DFT results

Task: estimate the HSE06+D3(BJ) result for alpha-quartz silicon(IV) oxide (10-10) (5.7 Å thick layer).
Answer: calculated smallest direct gap 5.146 eV
Experiment gives bulk SiO2 (P42/mnm) an optical gap of 8.75 eV (single crystal, 290 K, optical absorption threshold).

Q: What does PBE0@PBE give for MgCdZnTe3 (11-20) [P3m1] (4.5 Å thick layer)?
A: The calculated smallest direct gap is 3.763 eV.

Q: What does HSE06 give for SiGeO4 [P21]?
A: The calculated smallest direct gap is 6.047 eV.

Q: What does LDA give for Al2CS (11-20) [R3m] (6.9 Å thick layer)?
A: The calculated smallest direct gap is 1.053 eV.

Q: What does HSE06@PBE give for M'-yttrium orthotantalate?
A: The calculated smallest direct gap is 6.377 eV.
Experimentally, YTaO4 (C2/c) has an optical gap of 5.0 eV (single crystal, absorption edge from Tauc plots of polarized transmittance).

Q: What does PBEsol give for the (110) surface of beta-PtI2 [P21/c] (10.3 Å film)?
A: The calculated smallest direct gap is 0.612 eV.

Q: What does AM05 give for CuNbO3 (100) [C2/m] (10.2 Å thick layer)?
A: The calculated smallest direct gap is 1.499 eV.
Experimentally, bulk CuNbO3 (Pc) has a band gap of 1.57 eV (powder, diffuse reflectance).

Q: What does r²SCAN+rVV10 give for an isolated sheet of Bi4SSeTe4 [C2/m] (2 layers thick)?
A: The calculated smallest direct gap is 0.756 eV.

Task: estimate the PBEsol result for Pb3Sn2SSe4 (11-20) [R3m] (6.4 Å thick layer).
Answer: calculated smallest direct gap 0.443 eV

Q: What does HSE06@PBE give for wurtzite ZnSe [P63mc]?
A: The calculated smallest direct gap is 2.430 eV.
Experimentally, it has a band gap of 2.8 eV (wurtzite, 300 K, direct).

Task: estimate the HSE06 result for TiGe2O6 (001) [C2] (17.3 Å thick layer).
Answer: calculated smallest direct gap 5.834 eV

Q: What does PBE0@PBE give for ordered Mg0.5Zn0.5O [R-3m]?
A: The calculated smallest direct gap is 5.567 eV.
Experiment gives Mg0.5Zn0.5O (alloy, P63mc) a band gap of 4.5 eV (film).

Q: What does RPBE give for chalcopyrite copper aluminum selenide?
A: The calculated smallest direct gap is 1.190 eV.
As measured, it has a band gap of 2.7 eV (chalcopyrite, direct).

Q: What does LDA give for a sheet of HgSO4 [Pmn21] (2 layers)?
A: The calculated smallest direct gap is 1.886 eV.

Q: What does HSE06 give for Cs2SnBrCl5 [I4mm]?
A: The calculated smallest direct gap is 3.489 eV.

Q: What does PBEsol give for TaVO5 (100) [Pmn21] (5.6 Å thick layer)?
A: The calculated smallest direct gap is 1.697 eV.

Q: What does LDA give for GaAlO3 [R-3]?
A: The calculated smallest direct gap is 3.822 eV.
In experiments on GaAlO3 (alloy, R-3c), the band gap is 6.45 eV (film, XPS energy-loss onset).

Q: What does PBE+D3(BJ) give for Al4P2AsSb (010) [Cm] (6.1 Å thick layer)?
A: The calculated smallest direct gap is 0.165 eV.

Task: estimate the PBE+D3(BJ) result for the (11-20) face of magnesium silicon nitride (MgSiN2) [R3m] (6.2 Å thick layer).
Answer: calculated smallest direct gap 1.702 eV
Measurements on MgSiN2 (Pna21) find a smallest direct gap of 6.35 eV (film, optical transmittance).

Q: What does PBE give for chalcopyrite copper aluminium ditelluride?
A: The calculated smallest direct gap is 1.020 eV.
Experiment gives it a band gap of 2.06 eV.

Task: estimate the LDA result for KAlTe2 [I4/mcm].
Answer: calculated smallest direct gap 1.605 eV

Q: What does PBEsol give for the (001) face of scandium orthoaluminate (ScAlO3) [C2/m] (19.2 Å thick layer)?
A: The calculated smallest direct gap is 3.952 eV.

Task: estimate the rev-vdW-DF2 result for an isolated sheet of WSSe [Imm2] (1L nanosheet).
Answer: calculated smallest direct gap 1.668 eV
When WSSe (alloy, P63/mmc) is measured, the optical gap is 1.77 eV (1 layer, micro-photoluminescence peak).

Q: What does HSE06@PBE give for ordered Sn0.25Si0.75 [C2/m]?
A: The calculated smallest direct gap is 0.860 eV.